MACE-MPA-0 (machine-learned potential) gives TaVO4 in Cmmm (-0.8% biaxial strain in the (001) plane) an average volume per atom of 11.4 Å3/atom.
PET-OMAD-S (machine-learned potential) predicts that ordered W0.5Mo0.5 in P2/m, monoclinic (+2% (001) biaxial strain) has an average volume per atom of 15.9 Å3/atom.
rVV10 gives Mo2S3Te in P3m1 (+1% uniaxial strain along [11-20]) an average volume per atom of 20.4 Å3/atom.
AM05 gives WO3 in Pm-3m (+1% biaxial strain in the (001) plane) an average volume per atom of 14.1 Å3/atom. In experiments on unstrained WO3 (P21/c), the volume is 13.24 Å³/atom (diffraction).
SevenNet-l3i5 (machine-learned potential) gives MnFe6Pt2Pd in P4mm, tetragonal (remark: doubtful: it relaxed to a cell whose proportions differ from the given one's by over 8%) an average volume per atom of 12.8 Å3/atom.
PET-OMat-S (machine-learned potential) predicts that W2MoS6O3 in Cmmm, orthorhombic has an average volume per atom of 23.3 Å3/atom.
DFT-r2SCAN gives filled skutterudite LaOs4Sb12 an average volume per atom of 24.2 Å3/atom.
PET-OMat-S (machine-learned potential) predicts that CaZrPd4Bi2 in R-3m, rhombohedral (under an applied pressure of 2 GPa) has an average volume per atom of 20.3 Å3/atom.
DFT-r2SCAN gives PtPd3Si4 in P4mm an average volume per atom of 14.3 Å3/atom.
GFN1-xTB (tight binding) predicts that HfTi3O8 in Pmmm (+1.6% uniaxial strain along [010]) has an average volume per atom of 9.9 Å3/atom.
DFT-PBE predicts that Ca4BiAs in I4mm, tetragonal has an average volume per atom of 30.8 Å3/atom.
DFT-PBEsol gives MgZn2O3 in P3m1, trigonal (17% unlike-species pairs, P3m1 ordering) an average volume per atom of 11.9 Å3/atom.
rev-vdW-DF2 gives BaMnAsCl in Cm, monoclinic (+3.6% (001) biaxial strain) an average volume per atom of 30.0 Å3/atom.
r2SCAN+rVV10 predicts that CdTeMoO6 in P-421m (+2% biaxial strain in the (001) plane) has an average volume per atom of 14.2 Å3/atom. In the lab, unstrained CdTeMoO6 (P-421m) shows a volume of 14.07 Å³/atom (293 K, diffraction).
GFN1-xTB (tight binding) gives SnBi2Te4 in F222 an average volume per atom of 30.3 Å3/atom.
DFT (LDA) gives Mg2ZnO3 in P-3m1, trigonal (+1.6% strain applied along the [1-100] axis) an average volume per atom of 9.4 Å3/atom.
DFT-PBEsol predicts that GeSiCSn in Pmm2, orthorhombic has an average volume per atom of 17.8 Å3/atom.
DFT-r2SCAN gives ordered Hf0.25Ti0.75Si in Pm, monoclinic an average volume per atom of 15.3 Å3/atom.
SevenNet-0 (machine-learned potential) predicts that Li6NBr3 in Fm-3m (at 8 GPa) has an average volume per atom of 15.0 Å3/atom. When Li6NBr3 (Fm-3m) at ambient pressure is measured, the volume is 17.59 Å³/atom (diffraction).
GFN1-xTB (tight binding) gives W2Mo2S7Se in P3m1, trigonal (-0.5% (0001) biaxial strain) an average volume per atom of 17.3 Å3/atom.
PET-OMat-S (machine-learned potential) predicts that thortveitite-type In2Ge2O7 in C2/m, monoclinic (-0.5% strain applied along the [001] axis) has an average volume per atom of 13.5 Å3/atom. Measurements on unstrained In2Ge2O7 (C2/m) find a volume of 12.54 Å³/atom (diffraction).
DFT-PBEsol gives SrB12Si in P4/mmm an average volume per atom of 10.2 Å3/atom.
PET-OMAD-S (machine-learned potential) predicts that Sc4Co7Ge6 in Im-3m, cubic (+1.6% strain applied along the [111] axis) has an average volume per atom of 13.7 Å3/atom.
DFT-PBEsol gives CdAs2 in I4_122, tetragonal (+1% (001) biaxial strain) an average volume per atom of 25.0 Å3/atom.
DFT-PBEsol gives Dy2IrNi in Fm-3m, cubic an average volume per atom of 18.6 Å3/atom.
DFT-r2SCAN predicts that Sr2HfPbO6 in Fm-3m, cubic has an average volume per atom of 14.5 Å3/atom.
DFT-PBE gives GeTa2C2Sn in P3m1, trigonal (-1% (0001) biaxial strain) an average volume per atom of 17.2 Å3/atom.
vdW-DF-cx gives cubic NbN an average volume per atom of 10.6 Å3/atom. In experiments on it, the volume is 10.47 Å³/atom (diffraction).
MACE-MPA-0 (machine-learned potential) predicts that Mg3Sb2P4 in P-43m (+3.6% biaxial strain in the (001) plane) has an average volume per atom of 26.2 Å3/atom.
MACE-MPA-0 (machine-learned potential) predicts that Ti2NbVN4 in R3m, rhombohedral (-1.5% (10-10) biaxial strain) has an average volume per atom of 9.5 Å3/atom.
DFT-PBEsol predicts that MgZrN2 in Ima2, orthorhombic has an average volume per atom of 17.3 Å3/atom.
DFT-PBE gives Ga3P2N in Cc, monoclinic (-0.8% strain applied along the [010] axis) an average volume per atom of 17.3 Å3/atom.